Mg3N2 (R-3c, rhombohedral), at a pressure of 16 GPa by r²SCAN (remark: without LO-TO splitting) → top zone-centre optical mode 677 cm⁻¹
K2ZnGeCl6 (R3, rhombohedral), under biaxial strain of +1.5% in the (10-10) plane by PET-OMAD-S (machine-learned potential) (remark: without LO-TO splitting) → top zone-centre optical mode 344 cm⁻¹
SnGe5C2 (R3m, rhombohedral), under biaxial strain of +0.75% in the (0001) plane by PET-OMAD-S (machine-learned potential) (remark: without LO-TO splitting) → top zone-centre optical mode 818 cm⁻¹
Ag4O3 (I41/amd, tetragonal), in the unit cell of Cu4O3 by GGA-PBEsol (remark: without LO-TO splitting) → top zone-centre optical mode 896 cm⁻¹
L12 TiAl3 by vdW-DF3-opt2 (remark: without LO-TO splitting) → top zone-centre optical mode 347 cm⁻¹
Al3BP4 (P-4m2) by GGA-PBEsol (remark: without LO-TO splitting) → top zone-centre optical mode 627 cm⁻¹
Sc2Ga3N5 (Imm2, orthorhombic) by GGA-PBEsol (remark: without LO-TO splitting) → top zone-centre optical mode 670 cm⁻¹
SrCu2Te2 (I4/mmm, tetragonal) by BLYP (remark: without LO-TO splitting) → top zone-centre optical mode 124 cm⁻¹
In4PAsSb2 (R3m, rhombohedral) by GAM (remark: without LO-TO splitting) → top zone-centre optical mode 272 cm⁻¹
CsIF2 (P63/mmc) by HSE (remark: without LO-TO splitting) → top zone-centre optical mode 469 cm⁻¹
alpha-NaFeO2-type SrHfN2 (R-3m, rhombohedral) by GGA-PBEsol (remark: without LO-TO splitting) → top zone-centre optical mode 601 cm⁻¹
CaAg2Se2 (P-3m1, trigonal) by PET-OMAD-S (machine-learned potential) (remark: without LO-TO splitting) → top zone-centre optical mode 187 cm⁻¹
Cd3HgTe4 (R3m, rhombohedral) by PET-OMat-S (machine-learned potential) (remark: without LO-TO splitting) → top zone-centre optical mode 145 cm⁻¹
Mg2HfO4 (C2/m, monoclinic) by GGA-PBEsol (remark: without LO-TO splitting) → top zone-centre optical mode 725 cm⁻¹
In2Au4SbBi (Fmmm, orthorhombic) by GGA-PBEsol (remark: without LO-TO splitting) → top zone-centre optical mode 132 cm⁻¹
Co4NbV3 (I4/mmm, tetragonal) by r²SCAN (remark: without LO-TO splitting) → top zone-centre optical mode 325 cm⁻¹
fluorite-type SrCl2 (Fm-3m), -2.4% uniaxial strain along [110] by rev-vdW-DF2 (remark: without LO-TO splitting) → top zone-centre optical mode 189 cm⁻¹
BaIn2Ga2 (I4/mmm, tetragonal), under biaxial strain of +3.6% in the (110) plane by GGA-PBEsol (remark: without LO-TO splitting) → top zone-centre optical mode 185 cm⁻¹
W4MoC4 (I4/m), on the lattice of Ta4MoC4 by PET-MAD-S 1.6 (machine-learned potential) (remark: without LO-TO splitting) → top zone-centre optical mode 650 cm⁻¹
Mg5S4Te (I-4m2), +2% biaxial strain in the (001) plane, other dimensions held by GGA-PBEsol (remark: without LO-TO splitting) → top zone-centre optical mode 360 cm⁻¹
LiIn2NbO6 (R3, rhombohedral) by SevenNet-0+D3(BJ) (machine-learned potential) (remark: without LO-TO splitting) → top zone-centre optical mode 690 cm⁻¹
Ca2InGaN2 (P4mm, tetragonal) by HSE (remark: without LO-TO splitting) → top zone-centre optical mode 722 cm⁻¹
L12 TiIr3, under biaxial strain of -1% in the (001) plane by HSE (remark: without LO-TO splitting) → top zone-centre optical mode 216 cm⁻¹
Cu3N (Pm-3m), +0.8% biaxial strain in the (110) plane by PBEsol+U (remark: without LO-TO splitting) → top zone-centre optical mode 684 cm⁻¹; vs experimental value: Cu3N (cubic anti-ReO3, Pm-3m): highest zone-centre phonon 629.1 cm⁻¹ (film, FTIR reflectivity and transmissivity)
GaAlB2P4 (Amm2) by DFT-LDA (remark: without LO-TO splitting) → top zone-centre optical mode 678 cm⁻¹
BaSrAg2As2 (P-3m1, trigonal) by PET-OMAD-S (machine-learned potential) (remark: without LO-TO splitting) → top zone-centre optical mode 176 cm⁻¹
VRhSb (F-43m), at 5 GPa by GGA-PBEsol (remark: without LO-TO splitting) → top zone-centre optical mode 240 cm⁻¹
Mg2HfS3O (Cm, monoclinic) by GGA-PBEsol (remark: without LO-TO splitting) → top zone-centre optical mode 535 cm⁻¹
CsPbBr3 (Cmcm, orthorhombic), under biaxial strain of +1.2% in the (010) plane by r²SCAN (remark: without LO-TO splitting) → top zone-centre optical mode 140 cm⁻¹
YTlSnI6 (P312, trigonal), in the unit cell of YTlGeI6 by r²SCAN (remark: without LO-TO splitting) → top zone-centre optical mode 168 cm⁻¹
Mg3BeTe4 (P-43m, cubic) by GGA-PBEsol (remark: without LO-TO splitting) → top zone-centre optical mode 408 cm⁻¹
orthorhombic GdScO3, uniaxially strained by +3% along [100], zero transverse strain by SevenNet-l3i5 (machine-learned potential) (remark: without LO-TO splitting) → top zone-centre optical mode 603 cm⁻¹; vs experimental value: unstrained GdScO3 (Pnma): highest zone-centre phonon 669 cm⁻¹ (single crystal, polarized Raman scattering at room temperature)